{"compound": "Al₂Ga₂InSb₅", "space_group": "Imm2", "system": "6 GPa", "method": "MACE-MPA-0 (machine-learned potential)", "volume [Å³/atom]": 28.1}
{"compound": "Co₃Gd₂Si₅", "space_group": "Ibam", "method": "PBE+U", "largest spin moment on one atom [μB]": 6.890}
{"compound": "Ca₂Rb₂AsSb", "space_group": "P4mm", "method": "LDA", "bulk modulus [GPa]": 23}
{"compound": "LiBSe2", "space_group": "Cm", "system": "at 20 GPa", "method": "PBEsol", "lattice constant a [Å]": 6.498, "lattice constant b [Å]": 3.111, "lattice constant c [Å]": 5.792, "density [g/cm³]": 5.303, "mean distance to the nearest neighbour [Å]": 1.998, "shortest distance from Li to its first shell of neighbours [Å]": 2.349}
{"compound": "LaSrRbTeO₆", "space_group": "F-43m", "system": "under biaxial strain of -0.8% in the (111) plane", "method": "HSE06@PBE", "remark": "doubtful: the cells may differ in a second way, such as a distortion that only some of them made, so their differences needn't come from the stated change", "calculated band gap [eV]": 4.75}
{"compound": "Al₃Nb₂Ti₃", "space_group": "P6₃/mcm", "system": "under biaxial strain of -1.5% in the (10-10) plane", "method": "PET-MAD-S 1.6 (machine-learned potential)", "volume [Å³/atom]": 17.1}
{"compound": "Ni₆RuIrSi₈", "space_group": "Pm", "method": "LAK", "remark": "doubtful: it includes the strain energy of another functional's geometry", "energy of formation [eV/atom]": -0.40}
{"compound": "rock-salt YSb", "space_group": "Fm-3m", "method": "PBE", "volume [Å³/atom]": 29.8, "measured": "volume 29.28 Å³/atom (diffraction)"}
{"compound": "PbSi6C7", "space_group": "R3m", "system": "-1% biaxial strain in the (0001) plane", "method": "PBEsol", "density of states within about 0.4 eV of the Fermi level [states/eV per atom]": 0.041, "energy relative to the unstrained cell [meV/atom]": 3.687, "mean in-plane stress, positive in tension [GPa]": -5.210}
{"compound": "Zr₂HfSiO₈", "space_group": "Pmmm", "method": "PBEsol", "volume [Å³/atom]": 11.5}
{"compound": "ordered W₀.₂₅Mo₀.₇₅S₂", "space_group": "Imm2", "system": "under biaxial strain of -1% in the (010) plane", "method": "GFN1-xTB (tight binding)", "remark": "doubtful: it relaxed to a cell whose proportions differ from the given one's by over 8%", "volume [Å³/atom]": 17.3}
{"compound": "MgKCsSe₂", "space_group": "P-4m2", "method": "MACE-MPA-0 (machine-learned potential)", "volume [Å³/atom]": 36.0}
{"compound": "WMoO6", "system": "sheet, -1% uniaxial strain in its plane, at right angles to a shortest lattice vector", "method": "PBEsol", "remark": "doubtful", "electron affinity [eV]": 7.69}
{"compound": "KF", "space_group": "Fm-3m", "system": "uniaxially strained by +1.5% along [111]", "method": "PBEsol", "static permittivity": 6.1, "measured": "unstrained KF (Fm-3m): static permittivity 5.5 (table mostly at 300 K)"}
{"compound": "ordered AlP₀.₂₅As₀.₇₅", "space_group": "Pmm2", "system": "under biaxial strain of -2.4% in the (001) plane", "method": "PBEsol", "energy relative to the unstrained cell [meV/atom]": 9.541, "mean in-plane stress, positive in tension [GPa]": -2.910}
{"compound": "LaLuAl2O6", "space_group": "P4/mmm", "method": "r²SCAN", "energy of formation [eV/atom]": -3.57}
{"compound": "Nb₃TaSn₂Ge₄Sb₂", "space_group": "I4mm", "method": "PBE", "density of states within about 0.4 eV of the Fermi level [states/eV per atom]": 0.334}
{"compound": "Zn₂Cd₃MgS₆", "space_group": "P3m1", "system": "uniaxially strained by -1.5% along [1-100]", "method": "PET-OMat-S (machine-learned potential)", "energy relative to the unstrained cell [meV/atom]": 0.927, "uniaxial stress, positive in tension [GPa]": -0.840}
{"compound": "L10 FeNi", "system": "uniaxially strained by -0.8% along [001]", "method": "PBE", "volume [Å³/atom]": 11.3, "measured": "unstrained FeNi (P4/mmm): volume 11.49 Å³/atom (diffraction)"}
{"compound": "Ga₄NAs₃", "space_group": "Cmmm", "system": "12 GPa", "method": "LDA", "volume [Å³/atom]": 14.8}
{"compound": "cubic CsPbF3", "space_group": "Pm-3m", "system": "-0.75% biaxial strain in the (001) plane", "method": "PBE", "remark": "doubtful", "lowest optical phonon at the zone centre (negative if imaginary) [cm⁻¹]": -37.71}
{"compound": "In5Sn", "space_group": "C2/m", "system": "+1.5% biaxial strain in the (010) plane", "method": "PET-OMat-S (machine-learned potential)", "volume [Å³/atom]": 28.2}
{"compound": "Al₂Ta", "space_group": "Cmmm", "method": "PBE", "volume [Å³/atom]": 16.2}
{"compound": "NiP", "space_group": "Cmcm", "method": "PBEsol", "density [g/cm³]": 6.305, "mean distance to the nearest neighbour [Å]": 2.265, "lattice constant a [Å]": 3.180, "lattice constant b [Å]": 9.364, "lattice constant c [Å]": 3.173, "mean distance from the P site to its 2 nearest neighbours [Å]": 2.282}